1. Ti3Al5 (space group Pmm2): HSE06 density of states within about 0.2 eV of the Fermi level 0.603 states/eV per atom
2. SnSiO4 (space group I-4): LDA volume 17 Å³/atom
3. fluorite CdF2 (space group Fm-3m), -1.5% uniaxial strain along [111]: r2SCAN computed smallest direct gap 4.191 eV [measured: unstrained CdF2 (Fm-3m): smallest direct gap = 8.7 eV]
4. NiAs-type MgTe, [1-100]–[11-20] shear strain: +4.5%: r2SCAN+D3(BJ)-ATM (remark: without LO-TO splitting) highest zone-center phonon 314 cm-1
5. Heusler ScCu2In (space group Fm-3m), +1% biaxial strain in the (001) plane: CHGNet 0.3.0 (machine-learned potential) (remark: without LO-TO splitting) highest zone-center phonon 162 cm-1
6. Y₁₀PN (space group P2/m, #10), +3% biaxial strain parallel to (001): r2SCAN+SOC computed band gap 0.0 eV
7. VTiC₂ (space group P4/mmm, #123): r2SCAN computed band gap 0.0 eV
8. Cd2HgZnSe4 (space group Amm2): r2SCAN density 6.115 g/cm³, mean distance to the nearest neighbour 2.561 Å, lattice constant a 4.253 Å, lattice constant b 8.534 Å, lattice constant c 12.07 Å, mean distance from the Se site to its 4 nearest neighbours 2.613 Å